When Ni3Pt (R-3m) (sheared by +3% between the [1-100] and [0001] axes) is calculated with MEAM (force field) (remark: without LO-TO splitting), the highest zone-center phonon frequency is 285 cm-1.
When ScPO4 (Cmmm) is calculated with MACE-MPA-0 (machine-learned potential), the volume is 9.7 Å³/atom. Measurements on ScPO4 (I41/amd) find a volume of 10.50 Å³/atom (diffraction).
We ran PET-MAD-S 1.6 (machine-learned potential) on Tl2MgF4 (I4/mmm) and found that its formation energy is -2.77 eV/atom.
We ran HSE06 hybrid DFT on BaLi2SiO4 (I-42m) and found that its theoretical band gap is 6.38 eV.
We ran r2SCAN meta-GGA on LuAlO3 (P21/m) and found that its theoretical smallest direct gap is 4.348 eV.
When WCa3O6 (C2/m) (+1.5% strain applied along the [100] axis) is calculated with r2SCAN meta-GGA, the energy relative to the unstrained cell is 1.786 meV/atom and the uniaxial stress, positive in tension is 2.900 GPa.
When Y2CuAu (Fm-3m) is calculated with r2SCAN meta-GGA, the density of states within about 0.2 eV of the Fermi level is 0.527 states/eV per atom, the mean Fermi velocity is 4.942 10⁵ m/s, the shear modulus (Hill average) is 35.04 GPa, the Young's modulus (Hill average) is 92.58 GPa, the elastic constant C11 is 131.0 GPa and the elastic constant C12 is 63.74 GPa.
When La2Y2TeSe3At4 (Cm) is calculated with r2SCAN+D3(BJ), the formation energy is -1.90 eV/atom.